Within r2SCAN+rVV10, CaInPd (space group Pnma) is found to have a bulk modulus K of 71 GPa.

MnS4Zn3 (space group P3m1) was studied in r2SCAN+rVV10, with HSE06's ε∞, where its max. k_t² equals 0.4 %, its g33,max equals 37.7 mV m/N, its maximum energy harvesting figure of merit e31,f²/ε equals 0.8 GPa and its max. thickness-shear k² equals 1.2 %.

Within DFT (r2SCAN), VMo4Si3 (space group I4/mcm) is found to have a bulk modulus K of 250 GPa.

Al2Pd3 (space group I4/mmm) was studied in anisotropic Eliashberg theory in r2SCAN, where its Tc (anisotropic Eliashberg, r2SCAN, any SOC correction included) equals 0.0 K.

Within DFT (r2SCAN), an ordered Zr0.75Ti0.25O2(111) slab (space group P1) is found to have a specific surface energy of 1.26 J m-2.

Ti4SiC2 (space group Cmcm) was studied in DFT (r2SCAN), where its r2SCAN-calculated λ × mean-squared phonon energy equals 584 meV² and its electron-phonon-coupling-weighted log-average phonon energy equals 34.4 meV.

Within hybrid DFT (HSE06), vacancy-ordered double perovskite Cs2WCl6 (space group Fm-3m) is found to have a calculated minimum vertical gap between the valence and conduction bands of 1.49 eV.

MgCrO4 (magnesium chromate) (space group Cmcm) was studied in r2SCAN+U, where its volume equals 12.1 A^3/atom. Measurements on MgCrO4 (Cmcm) find a volume of 11.78 Å³/atom (diffraction).

ordered Ga0.75Al0.25N (space group Pm) was studied in an optimally tuned hybrid (PBE-based), where its tuned amount of Fock exchange in the short range equals 26.4 % and its quadratic spread of the Wannier function used to tune the functional equals 1.34 Å².

Within r2SCAN+rVV10, permingeatite (Cu3SbSe4) is found to have a bulk modulus K of 69 GPa.

R-niobium(V) oxide was studied in r2SCANh (remark: without LO-TO splitting), where its highest optical phonon frequency at Γ equals 840 cm-1. Measurements on Nb2O5 (C2/m) find a highest zone-centre phonon of 995 cm⁻¹ (N, 298 K).

Within r2SCAN+rVV10, an ordered Cd0.75Zn0.25Se(100) slab (space group P-43m) is found to have a specific surface energy of 0.61 J m-2.

Within Boltzmann equation in the hybrid HSE06, La2SnSe (space group I41/amd) is found to have an off-diagonal fraction κOD/κL at 300 K from phonon Boltzmann transport at the HSE06 level of 2.25 % and a phonon ⟨Γ/ω⟩ at 300 K (HSE06, BTE) of 0.74 %.

Ga2MnTi (space group P4/mmm) was studied in r2SCAN+DMFT at 600 K with a fixed double counting, where its DMFT power factor in the paramagnetic state at 600 K equals 0.1 μW/(cm K²) and its electron thermal conductivity at 600 K from dynamical mean-field theory equals 11.3 W/m·K.

Within Meep, on r2SCAN, NiAs-type CuSn (space group P63/mmc) is found to have a wire-grid PER at 193 nm of 8.8 dB and a wire-grid polarizer transmittance at 193 nm of 26 %.

Ag3Y2 (space group I4/mmm) was studied in DFT (r2SCAN), where its ΔEf equals -0.31 eV per atom.

CoHLiO5P (space group P-1) was studied in hybrid DFT (HSE06), where its highest zone-centre vibrational wavenumber from HSE06, excluding the LO shift equals 3586 cm-1, its HSE06 integrated intensity of the strongest infrared band equals 1393 km/mol per formula unit, its summed intensity of all IR-active modes per unit volume with the HSE06 hybrid functional equals 90.30 km/mol per Å³, its HSE06-calculated ratio of the strongest infrared line's strength to the summed strength of all lines equals 19 % and its position of the strongest IR peak (HSE06) equals 1021 cm-1.

Al3As2CuSe2 (space group P-4m2) was studied in hybrid DFT (HSE06), where its ΔEf equals -0.70 eV per atom.

moganite (silicon dioxide) was studied in r2SCAN, quasi-harmonic to first order, where its αV/3 at 300 K (r2SCAN) equals 11.57 ppm/°C, its linear thermal expansivity α averaged from 300 K to 1000 K using the r2SCAN meta-GGA equals 13.3 ppm/°C, its Grüneisen γ (300 K, r²SCAN) equals 0.44 and its isochoric temperature derivative of pressure at 300 K from r2SCAN equals 0.85 MPa/K. As measured, SiO2 (amorphous) has a linear thermal expansion coefficient of 0.5 10⁻⁶/K (298 K). As measured, SiO2 (α, hexagonal, P3121) has a Grüneisen parameter of 0.7 (high-temperature value, thermal expansion).

Within DFT (r2SCAN), GeNTi2 (space group P63/mmc) is found to have a relative width of the superconducting gap distribution on the Fermi surface in r2SCAN, with any spin-orbit coupling correction of 81 %, a defect-free London length λL of 46 nm, a ξ_clean (r²SCAN, incl. spin-orbit coupling correction, if any) of 382 nm, a product λ⟨ω²⟩ of EPC constant and mean square phonon frequency in r2SCAN, with any SOC correction of 629 meV² and a logarithmic moment ω_log of the Eliashberg spectral function at the r2SCAN level, after any spin-orbit correction of 27.6 meV.

Within DFT (r2SCAN), AsO3Sc (space group Pnma) is found to have a static relative permittivity of 20.6.

AlGeTh4 (space group I422) was studied in r2SCAN+rVV10, where its magnetization M equals 0.00 μB/atom.

HfSbTi (space group I4/mmm) was studied in DFT (r2SCAN), where its density equals 9.57 g/cm^3, its decomposition energy (negative if stable) equals 7 meV/atom, its cohesive energy Ec equals 5.11 eV per atom and its Fermi-level density of states equals 0.55 per eV per atom.

Within r2SCAN+rVV10, Te3ThTl2 (space group C2/m) is found to have a calculated electronic band gap of 1.58 eV.

Within r2SCAN+rVV10, TlSbP2S6 (space group P21) is found to have a ΔEf of -0.39 eV per atom.

hexagonal lithium antimonide (space group P63/mmc) (carriers: electrons) was studied in PBEsol, with HSE06's band energies, where its acoustic-phonon resistivity share ρac/ρ for electrons (nearest 5%) equals 15 % and its electron density-of-states effective mass (HSE06) equals 0.45 m_e.

Nd2Ni2Rh (space group Cmce) was studied in phonons alone in r2SCAN, at 300 K, where its electron MFP at 300 K (r²SCAN, incl. SOC correction if any) equals 3.9 nm and its ρph(300 K) from r2SCAN with any SOC correction equals 59.73 uOhm cm.

Mg5SeS4 (space group I4/m) (temperature: 600, bands: hse06, carriers: electrons, doping: 19) was studied in phonons at Γ and the response to a field (r2SCAN+rVV10), where its zero-frequency dielectric constant ε(0) given to AMSET equals 14.9 and its effective PO phonon energy ħω_PO equals 47 meV.

Within hybrid DFT (HSE06), Li2TeO4 (lithium tellurate) (space group P4122) is found to have a calculated minimum vertical gap between the valence and conduction bands of 4.43 eV.

SrIn2O4 (strontium indate) (space group Pnma) was studied in r2SCAN+rVV10 (remark: without LO-TO splitting), where its highest optical phonon frequency at Γ equals 611 cm-1.

Within r2SCAN+U, Sr3FeTiO7 (space group Aea2) is found to have a bulk modulus K of 143 GPa.

NiO4Te (space group I41md) was studied in r2SCAN+U, where its ΔEf equals -1.19 eV per atom.